Calculated properties

| Compound | Space group | System | measured | Method | Result |
|---|---|---|---|---|---|
| α-cadmium sulfate | Pmn2_1 | - | - | DFT-r2SCAN | shear modulus of elasticity 29 GPa; Young's modulus (Y) 77 GPa |
| rubidium peroxide | Cmce | - | Rb2O2 (orthorhombic, Immm): density = 3.65 g/cm³ | DFT-r2SCAN | ρ_calc 3.82 g/cm^3; energy relative to the most stable decomposition products -92 meV per atom; cohesive energy of the solid 2.92 eV per atom |
| Sr2CrRuO5 | I4mm | - | - | DFT-r2SCAN | mean atomic volume 13 A^3/atom |
| Na3AlF6 | R3 | - | - | DFT-HSE06 | calculated direct band gap 9.22 eV |
| CaFe3O6 | R-3 | - | - | r2SCAN+U | ΔH_f -1.9 eV per atom |
| Sr3RhO6 | R-3c | - | - | DFT-r2SCAN | largest atom-resolved magnetic moment 1.23 μ_B; net magnetization 0.00 T; lowest energy among non-FM spin configurations, referenced to FM -16 meV per magnetic atom |
| Lu2ThS4 | P2/m | - | - | DFT-r2SCAN | ΔH_f -2.2 eV per atom |
| ScMgIn | F-43m | - | - | DFT-r2SCAN | ρ_calc 3.92 g/cm^3; energy relative to the most stable decomposition products 168 meV per atom; cohesive energy of the solid 2.93 eV per atom |
| RbPaF6 | Cmme | - | - | r2SCAN+rVV10 | magnetic moment per atom 0.0 μ_B/atom |
| LiMn6Ga2Ge4 | P6/mmm | - | - | DFT-PBE | ΔH_f -0.1 eV per atom |
| barium cerate | Imma | - | BaCeO3 (Pnma): formation enthalpy = -1690 kJ/mol (298.15 K, solution calorimetry in HCl + KI) | the RPA on formation and cohesion (on PBEsol's orbitals) | formation energy in the random phase approximation -3.37 eV per atom |
| B7O9F3 | R3 | - | - | DFT-PBE | calculated band gap 6.2 eV |
| calcium telluride | Cmcm | - | CaTe (NaCl type, Fm-3m): formation enthalpy = -65 kcal/mol (298 K) | DFT-PBE | ΔH_f -1.5 eV per atom |
| ScAl2P3 | Cmc2_1 | - | - | r2SCANh | mean atomic volume 22 A^3/atom |
| trithiazyl trifluoride | R-3 | - | N3S3F3 (P-421c): density = 2.326 g/cm³ | r2SCAN+D4 | ρ_calc 2.37 g/cm^3; energy relative to the most stable decomposition products 393 meV per atom |
| Cs3Co4O8 | P1 | - | - | r2SCAN+U | mean atomic volume 19 A^3/atom |
| Al2CrBO6 | P2_1 | - | - | r2SCAN+U | mean atomic volume 9 A^3/atom |
| Cu4SiS4 | I-42m | - | - | DFT-HSE06 | calculated band gap 2.1 eV |
| NaMn2CrO6 | P6_3/mcm | - | - | r2SCAN+U | mean atomic volume 12 A^3/atom |
| AgMoF8 | I-4m2 | - | - | DFT-HSE06 | magnetic moment per atom 0.0 μ_B/atom |
| Cs2BiInI6 | Fm-3m | - | - | PBEsol, harmonic | lowest zone-centre optic phonon wavenumber calculated with PBEsol (negative when imaginary) -18 cm-1; PBEsol wavenumber of the highest mode at q = 0 with no LO-TO correction 113 cm-1; PBEsol frequency of the softest cell-doubling mode (negative values denote imaginary modes) -18 cm-1; most negative imaginary-mode wavenumber calculated with the PBEsol functional (0 if none) -18 cm-1; ω_max (PBEsol phonons) 132 cm-1; octahedral tilt mode frequency (PBEsol, negative if imaginary) -18 cm-1 |
| MnNbI6 | P312 | - | - | r2SCAN+U+rVV10 | mean atomic volume 36 A^3/atom |
| BeGa2S4 | I-42m | - | - | DFT-r2SCAN | magnetic moment per atom 0.0 μ_B/atom |
| Gd(NH2)3 | R-3c | U: 5, valence: 3 | - | r2SCAN+U, with Gd³⁺ and U = 5 eV | highest filled 4f level in r2SCAN+U -5.6 eV; position of the lowest unoccupied 4f level (r2SCAN+U) 6.2 eV |